Calculated properties

crystal & space group & system & measured & method & remark & volume [Å³ per atom] \\
\hline
Ga$_{2}$InBAs$_{4}$ & Pm, No. 6 & +3.6% (001) biaxial strain & - & SevenNet-l3i5 (machine-learned potential) & - & 23.3 \\
ScTe & P6$_{3}$/mmc, No. 194 & initially P63/mmc & volume = 24.71 Å³/atom (293 K, diffraction) & PET-OMAD-S (machine-learned potential) & - & 24.3 \\
In$_{3}$Ga$_{2}$Al$_{3}$N$_{8}$ & P3m1, No. 156 & +2.4% [11-20] uniaxial strain & - & DFT-PBE & - & 13.0 \\
MnFePtPd & Pmmm, No. 47 & - & - & DFT-PBE & not the ground state & 14.5 \\
TlPb3 & Fm-3m & - & - & DFT-PBE & - & 32.0 \\
TiMoNb$_{2}$Co$_{8}$ & P3m1, No. 156 & - & - & SevenNet-0 (machine-learned potential) & - & 12.5 \\
TiMo3CN3 & P3m1 & - & - & DFT-r2SCAN & - & 10.1 \\
ZrNiAl & P-62m, No. 189 & - & - & PET-MAD-S 1.6 (machine-learned potential) & - & 15.9 \\
PtNiGe$_{2}$ & Pmc2$_{1}$, No. 26 & -1.6% (001) biaxial strain & - & PET-OMat-S (machine-learned potential) & - & 15.1 \\
W$_{3}$Mo$_{5}$ & C2/m, No. 12 & - & - & DFT-PBEsol & - & 15.5 \\
PbSi$_{7}$C$_{8}$ & P3m1, No. 156 & - & - & DFT (LDA) & - & 11.0 \\
Sn$_{3}$HfZr$_{2}$O$_{9}$ & Cmmm, No. 65 & - & - & DFT-PBEsol & - & 14.1 \\
rhombohedral LaAlO$_{3}$ & R-3c, No. 167 & - & volume = 11.05 Å³/atom (diffraction) & DFT-PBEsol & - & 10.8 \\
Ta$_{2}$CrC$_{3}$ & P-3m1, No. 164 & - & - & DFT-PBEsol & - & 10.2 \\
LaYCO & R3m, No. 160 & - & - & DFT-PBEsol & - & 16.7 \\
Sr$_{2}$TiRuO$_{6}$ & I4/m, No. 87 & - & - & DFT-PBEsol & doubtful & 11.8 \\
Y$_{2}$Sc$_{4}$GaN$_{7}$ & R3m, No. 160 & - & - & PET-OMat-S (machine-learned potential) & - & 12.2 \\
SrHfBi$_{2}$Sb$_{2}$ & Aem2, No. 39 & -1.5% (100) biaxial strain & - & PET-MAD-S 1.6 (machine-learned potential) & - & 29.6 \\
LiNbO$_{2}$ & P6$_{3}$/mmc, No. 194 & +3% (0001) biaxial strain & unstrained LiNbO2 (P63/mmc): volume = 9.66 Å³/atom (diffraction) & DFT-PBEsol & - & 9.9 \\
B1 GeC & - & - & - & MACE-MPA-0 (machine-learned potential) & - & 11.0 \\
SnSi$_{2}$O$_{6}$ & C2, No. 5 & 8 GPa & - & SevenNet-0 (machine-learned potential) & doubtful: it relaxed to a cell whose proportions differ from the given one's by over 8% & 12.3 \\
CuMnP & P-62m & - & - & MACE-MPA-0 (machine-learned potential) & doubtful: it relaxed to a cell whose proportions differ from the given one's by over 8% & 12.6 \\
HfTiGeSi$_{3}$ & C2, No. 5 & -1% [100] uniaxial strain & - & PET-OMAD-S (machine-learned potential) & - & 15.2 \\
Ga2S2Te & I41md & +0.8% biaxial strain in the (001) plane & - & PET-OMat-S+D3(BJ) (machine-learned potential) & - & 25.3 \\
CuZnSn$_{2}$O$_{6}$ & R3, No. 146 & - & - & DFT-PBEsol & - & 11.3 \\
NbGa$_{2}$ & P6/mmm, No. 191 & - & - & DFT-r2SCAN & - & 16.0 \\
rutile HfO2 & P42/mnm & - & HfO2 (P21/c): volume = 11.53 Å³/atom (diffraction) & DFT-PBE & - & 12.8 \\
Sr$_{2}$CaMoO$_{6}$ & Fm-3m, No. 225 & 1.5 GPa & Sr2CaMoO6 (P21/c) at ambient pressure: volume = 13.79 Å³/atom (diffraction) & PET-OMat-S (machine-learned potential) & - & 14.2 \\
BaHgO$_{2}$ & R-3m, No. 166 & - & BaHgO2 (P6322): volume = 20.59 Å³/atom (diffraction) & DFT-PBEsol & doubtful & 23.3 \\
Ga$_{2}$TeSe & R3m, No. 160 & 2 GPa & - & SevenNet-0+D3(BJ) (machine-learned potential) & - & 25.5 \\
Ga$_{3}$InSb$_{4}$ & P-43m, No. 215 & - & - & PBE+D3 & - & 30.8 \\
Ru$_{2}$Co$_{2}$NiSi$_{10}$ & R3m, No. 160 & - & - & MACE-MPA-0 (machine-learned potential) & - & 13.9 \\